Simulation summary

ZrMnAuIn [P4mm]
functional: DFT-PBE
cell parameter a: 3.461 Å
c-axis lattice parameter: 6.415 Å
mass per unit volume: 9.897 g/cm^3
mean NN distance: 2.886 Å
smallest first-neighbour distance of indium: 2.930 Å
first-shell In bond distance (max.): 3.461 Å

CsCl-type CsBr
functional: DFT-PBE
cell parameter a: 4.392 Å
mass per unit volume: 4.170 g/cm^3
mean NN distance: 3.804 Å
measured: a = 4.287 Å (CsCl type, 288 K), density = 4.45 g/cm³ (CsCl structure, 293 K, X-ray)

FeCuB8 [C2/m]
functional: DFT-PBEsol
cell parameter a: 6.941 Å
lattice constant b: 3.012 Å
c-axis lattice parameter: 7.401 Å
mass per unit volume: 4.438 g/cm^3
mean NN distance: 1.756 Å
lattice parameter β (conventional cell): 95.28 deg

Mg5ZnO6 [P2/m], uniaxial strain ε = -2.4% along [001]
functional: DFT-PBE
cell parameter a: 5.243 Å
lattice constant b: 3.029 Å
c-axis lattice parameter: 7.204 Å
mass per unit volume: 4.106 g/cm^3
mean NN distance: 2.111 Å
smallest first-neighbour distance of magnesium: 2.101 Å

BaSrNb2O6 [P4/mmm]
functional: DFT-r2SCAN
cell parameter a: 5.752 Å
c-axis lattice parameter: 4.072 Å
mass per unit volume: 6.247 g/cm^3
mean NN distance: 2.201 Å

CaVFeO4 [Pnma]
functional: PBE+U
cell parameter a: 9.303 Å
lattice constant b: 3.064 Å
c-axis lattice parameter: 10.83 Å

ScInGaN3 [Imm2], -1.2% biaxial strain in the (001) plane
functional: DFT-PBEsol
cell parameter a: 3.337 Å
lattice constant b: 3.348 Å
c-axis lattice parameter: 14.52 Å
mass per unit volume: 5.559 g/cm^3
mean NN distance: 2.036 Å
smallest first-neighbour distance of gallium: 1.978 Å

Ca3SO6 [Cmcm], external pressure of 2 GPa
functional: DFT (LDA)
cell parameter a: 10.16 Å
lattice constant b: 10.54 Å
c-axis lattice parameter: 5.511 Å
mass per unit volume: 2.796 g/cm^3
mean NN distance: 1.789 Å
avg. 1NN shell distance (Ca site): 2.203 Å

Mg4Ni6SbO12 [P1]
functional: PBE+U
cell parameter a: 7.764 Å
lattice constant b: 7.781 Å
c-axis lattice parameter: 7.872 Å

D022 TaAl3, uniaxial strain ε = -2% along [110]
functional: DFT-PBEsol
cell parameter a: 3.794 Å
c-axis lattice parameter: 8.533 Å
mass per unit volume: 7.081 g/cm^3
mean NN distance: 2.653 Å
smallest first-neighbour distance of aluminum: 2.653 Å
first-shell Al bond distance (max.): 2.855 Å
measured: unstrained TaAl3 (I4/mmm): a = 3.841, c = 8.54 Å, density = 7.02 g/cm³ (298 K)

δ-AuSn
functional: DFT-PBEsol
cell parameter a: 4.334 Å
c-axis lattice parameter: 5.531 Å
mass per unit volume: 11.65 g/cm^3
mean NN distance: 2.812 Å
measured: a = 4.322, c = 5.523 Å (NiAs-type hexagonal, literature experimental structure), density = 11.833 g/cm³ (287.8 K, specific gravity of alloy at this composition)

ordered PdTe0.5Se1.5 [P2_1], uniaxial strain ε = -1% along [001]
functional: DFT-PBEsol
cell parameter a: 6.279 Å
lattice constant b: 6.275 Å
c-axis lattice parameter: 6.203 Å
mass per unit volume: 7.847 g/cm^3
mean NN distance: 2.565 Å
smallest first-neighbour distance of selenium: 2.533 Å